DFT results

BPt₈Rh (R3m) / r²SCAN / magnetic moment 0.14 μB/atom
Ac₂Ba₃Sb₂Se₃ (R3m), compare: mixture / RPBE / volume in RPBE 39.47 Å³ per atom / formation energy in RPBE -1.674 eV per atom
BrCoO₄Re (R3m) / r²SCAN / formation energy -1.41 eV/atom
Fe₅Se₆ (Pmm2) / r²SCAN / volume 23.4 Å³/atom
Cs3Mn2F9 (C2) / r2SCAN+U+rVV10 (remark: the magnetic order is undecided) / magnetic moment 0.57 μB/atom
tantalum dioxyfluoride (P4/mmm) / HSE / bulk modulus in HSE06 195 GPa / shear modulus in HSE06 99 GPa / Young's modulus in HSE06 253 GPa [observed: TaO2F (Pm-3m): bulk modulus 36 GPa]
bismuth cobaltite (R3) / r²SCAN / density 9.05 g/cm³ / energy above competing phases 92 meV/atom / cohesive energy 4.32 eV/atom
sodium metavanadate (Pnma) / GGA-PBE / formation energy -2.31 eV/atom [observed: NaVO3 (C2/c): formation enthalpy -1150 kJ/mol]
RbLa2F7 (P-1) / GGA-PBE / computed least direct gap 6.20 eV
terbium scandate (Pnma) / GGA-PBE (remark: 4f levels left out) / computed band gap 4.50 eV [observed: TbScO3 (Pnma): band gap 5.61 eV (film, ellipsometry)]
FLi₅Mg₃MoO₈ (P1) / r²SCAN / volume 9.0 Å³/atom
C₂NiSr (Amm2) / r²SCAN / magnetic moment 0.00 μB/atom